DFT results

F6 Na3 Sc1 (Fm-3m) by r²SCAN (remark: doubtful) → theoretical band-gap energy 6.63 eV
GeBi3SbTe7 (P3m1), at 2 GPa by GLLB-SC → theoretical band-gap energy 0.55 eV
Cu2 Ir1 Sn1 (R3m), under 2.5 GPa by LAK → theoretical band-gap energy 0.00 eV
SnGe5Si2 (Cm) by GGA-PBEsol → theoretical band-gap energy 0.00 eV
Cu2 In1 Ni1 (F-43m), under 10 GPa by GGA-PBEsol → theoretical band-gap energy 0.00 eV
K2 Nb1 O6 Sb1 (Pmm2), biaxially strained by -1% in the (100) plane by GGA-PBEsol → theoretical band-gap energy 0.85 eV
InGa4AlN6 (Cm) by HSE06@PBE → theoretical band-gap energy 2.64 eV
fluorite-type SnO2 by DFT-LDA → theoretical band-gap energy 0.36 eV [experiment: SnO2 (rutile, P42/mnm): band gap 3.8 eV (powder, UV-vis-NIR diffuse reflectance)]
D023 HfAl3 (I4/mmm), +1% uniaxial strain along [001] by DFT-LDA → theoretical band-gap energy 0.00 eV [experiment: unstrained HfAl3 (I4/mmm): band gap 0 eV (metallic, no gap)]
Bi2 In1 S6 Sb1, free-standing 2D crystal by PBE0@PBE → theoretical band-gap energy 2.18 eV
Cs2 F6 La1 Li1 (Fm-3m) by PBE0@PBE → theoretical band-gap energy 10.01 eV
GeSi3 (P-4m2) by HSE06@PBE → theoretical band-gap energy 0.92 eV
Hg2 Li1 Na1 Te2 (P-3m1) by WC → theoretical band-gap energy 0.00 eV
Sr4RhTaO8 (C2/m) by r²SCANh → theoretical band-gap energy 1.71 eV
ilmenite-type MgSnO3 by revPBE+D3(BJ) → theoretical band-gap energy 2.69 eV [experiment: MgSnO3 (phase not stated): optical gap 3.38 eV (film, direct allowed, spray-deposited from 1:1 Mg:Sn solution, annealed at 500 C, Tauc plot)]
ordered Sr0.5Ba0.5F2 (P4/mmm) by GW (G0W0 from PBE) → theoretical band-gap energy 9.62 eV